formula	symmetry	system	method	result	measured
Pb5S2Se2Te	I4mm	-	GGA-PBEsol	density 8.065 g/cm³; mean distance to the nearest neighbour 2.921 Å; lattice constant a 4.314 Å; lattice constant c 30.67 Å; mean distance from the Pb site to its first shell of neighbours 3.047 Å	-
Cs2AuAsCl6	Fm-3m	-	GGA-PBEsol	density 4.593 g/cm³; mean distance to the nearest neighbour 2.745 Å; lattice constant a 10.28 Å; mean distance from the Cs site to its 12 nearest neighbours 3.634 Å	-
Ta3Nb3C2As4	P-3m1	-	GGA-PBEsol	density 10.48 g/cm³; mean distance to the nearest neighbour 2.452 Å; lattice constant a 3.223 Å; lattice constant c 20.16 Å; mean distance from the As site to its 6 nearest neighbours 2.679 Å	-
W2Se3S	Pm	-	r²SCAN+D3(BJ)	density 8.829 g/cm³; mean distance to the nearest neighbour 2.468 Å	-
InGe	F-43m	-	GGA-PBEsol	density 5.437 g/cm³; mean distance to the nearest neighbour 2.649 Å; lattice constant a 6.118 Å; mean distance from the In site to its 4 nearest neighbours 2.649 Å	-
AgLiTa2S6	Cmmm	-	r²SCAN	density 5.530 g/cm³; mean distance to the nearest neighbour 2.486 Å; lattice constant a 9.187 Å; lattice constant b 9.211 Å; lattice constant c 4.749 Å; mean distance from the Ag site to its 4 nearest neighbours 2.799 Å	-
Pb3HfTi2S9	Cmmm	-	r²SCAN	density 5.677 g/cm³; mean distance to the nearest neighbour 2.488 Å; lattice constant a 6.859 Å; lattice constant b 21.00 Å; lattice constant c 4.811 Å; mean distance from the S site to its 2 nearest neighbours 2.440 Å	-
breithauptite (NiSb)	P6_3/mmc	-	GGA-PBEsol	density 8.902 g/cm³; mean distance to the nearest neighbour 2.563 Å; lattice constant a 3.916 Å; lattice constant c 5.070 Å; mean distance from the Ni site to its 8 nearest neighbours 2.578 Å	density = 8.74 g/cm³ (breithauptite, X-ray density), a = 3.94, c = 5.14 Å (diffraction)
rocksalt NaH	-	(001) plane strained biaxially by +1%	GGA-PBE	density 1.388 g/cm³; mean distance to the nearest neighbour 2.405 Å; shortest distance from Na to its first shell of neighbours 2.405 Å; longest distance from Na to its first shell of neighbours 2.443 Å; strain normal to the (001) plane -0.581 %	unstrained NaH (cubic, Fm-3m): density = 1.39 g/cm³
B2 NiIn	-	-	GGA-PBE	density 9.179 g/cm³; mean distance to the nearest neighbour 2.732 Å; lattice constant a 3.154 Å; mean distance from the Ni site to its 12 nearest neighbours 2.873 Å	a = 3.09 Å (β, CsCl type (B2), 50 at.% In)
Si4GeC3	P-43m	(110) plane strained biaxially by -2%	GGA-PBE	density 3.652 g/cm³; mean distance to the nearest neighbour 1.980 Å; shortest distance from Ge to its first shell of neighbours 2.202 Å; longest distance from Ge to its first shell of neighbours 2.212 Å; strain normal to the (110) plane 1.017 %	-
L12 ZnPt3	Pm-3m	-	GGA-PBEsol	density 18.56 g/cm³; mean distance to the nearest neighbour 2.740 Å; lattice constant a 3.875 Å; mean distance from the Zn site to its 12 nearest neighbours 2.740 Å	a = 3.893 Å (AuCu3 I type (L1_2))
HfSiC2	P6_3mc	-	r²SCAN	density 7.323 g/cm³; mean distance to the nearest neighbour 1.966 Å; lattice constant a 3.297 Å; mean distance from the Hf site to its 4 nearest neighbours 2.125 Å	-
AuGaTe2	P4/nmm	-	PBE+D3(BJ)	density 9.114 g/cm³; mean distance to the nearest neighbour 2.857 Å; lattice constant a 4.073 Å; lattice constant c 11.46 Å; mean distance from the Te site to its 6 nearest neighbours 2.876 Å	-
TiSi3O8	C2	-	GGA-PBEsol	density 2.088 g/cm³; mean distance to the nearest neighbour 1.637 Å; lattice constant a 7.375 Å; lattice constant b 7.575 Å; lattice constant c 7.406 Å; β of the conventional cell 90.00 °	-
YInAl2O6	R32	-	GGA-PBE	density 5.683 g/cm³; mean distance to the nearest neighbour 1.965 Å; lattice constant a 5.271 Å; lattice constant c 12.89 Å; mean distance from the In site to its 3 nearest neighbours 2.126 Å	-